Simulation summary

[PBEsol] CoGaS7Y3 in P63, spins ferromagnetic (remark: doubtful): heat of formation = -1.55 eV per atom
[mBEEF] CsCl-type PdY: heat of formation = -0.99 eV per atom; vs experimental value: PdY (phase not stated): formation enthalpy -190 kJ/mol (298 K, high temperature calorimetry)
[HSE06] Cu5Ir in Amm2 (remark: doubtful: it includes the strain energy of another functional's geometry): heat of formation = 0.10 eV per atom
[SCAN+rVV10] C6Nb2Ta3W in P3m1 (remark: doubtful: it includes the strain energy of another functional's geometry): heat of formation = -0.47 eV per atom
[PET-OMat-S (machine-learned potential)] AlGa2In3P6 in Pm: heat of formation = -0.35 eV per atom
[optB86b-vdW] AgAuCu2In8 in I4/mmm (remark: doubtful: it includes the strain energy of another functional's geometry): heat of formation = -0.04 eV per atom
[vdW-DF2] BaGa2InMg in F222 (remark: doubtful: it includes the strain energy of another functional's geometry): heat of formation = -0.35 eV per atom
[PBEsol] IrSn2 in C2/m: heat of formation = -0.27 eV per atom
[AM05] InN2Ti7 in Fm-3m: heat of formation = -0.88 eV per atom
[optPBE-vdW] Co2CuNbTi in P42/mnm (remark: doubtful: it includes the strain energy of another functional's geometry): heat of formation = -0.16 eV per atom
[r²SCAN] AgAl4Co2 in R-3m, spins ferromagnetic (remark: doubtful: it includes the strain energy of another functional's geometry): heat of formation = -0.14 eV per atom
[SevenNet-0 (machine-learned potential)] Zr4TiMg5 in P4/mmm: heat of formation = 0.15 eV per atom
[vdW-DF3-opt2] AsLaS in Pnma (remark: doubtful: it includes the strain energy of another functional's geometry): heat of formation = -1.79 eV per atom
[BEEF-vdW] CdO6Ta2 in P42/mnm: heat of formation = -2.51 eV per atom
[PBEsol] CuHg2ScSe4 in Cm: heat of formation = -0.56 eV per atom
[r²SCAN] AgAlTe2 in Amm2: heat of formation = -0.33 eV per atom
[HSE06] As6Hg6RaSr2 in P-31m (remark: doubtful: it includes the strain energy of another functional's geometry): heat of formation = -0.50 eV per atom
[optB88-vdW] Ag4Au5Mn in P2/m (remark: not the ground state; doubtful: it includes the strain energy of another functional's geometry): heat of formation = -0.03 eV per atom
[vdW-DF-cx] delta′-NTi2 (remark: doubtful: it includes the strain energy of another functional's geometry): heat of formation = -1.63 eV per atom; vs experimental value: NTi2 (P42/mnm): formation enthalpy -397.4 kJ/mol (handbook value quoted as experimental)
[r²SCAN+SOC] Bi2Sn2Zn in I4/mmm (remark: doubtful: it includes the strain energy of another functional's geometry): heat of formation = 0.33 eV per atom
[LDA] As2Ba2CaCd2MgSb2 in Cm (remark: doubtful: it includes the strain energy of another functional's geometry): heat of formation = -0.85 eV per atom
[MACE-MPA-0+D3(BJ) (machine-learned potential)] Bi2S4Sr in Cmcm: heat of formation = -1.03 eV per atom
[r²SCAN] GeNi2 in P63/mmc: heat of formation = -0.25 eV per atom; vs experimental value: GeNi2 (Pnma): formation enthalpy -110.1 kJ/mol
[MACE-MPA-0 (machine-learned potential)] CrTaTi in Imma: heat of formation = 0.03 eV per atom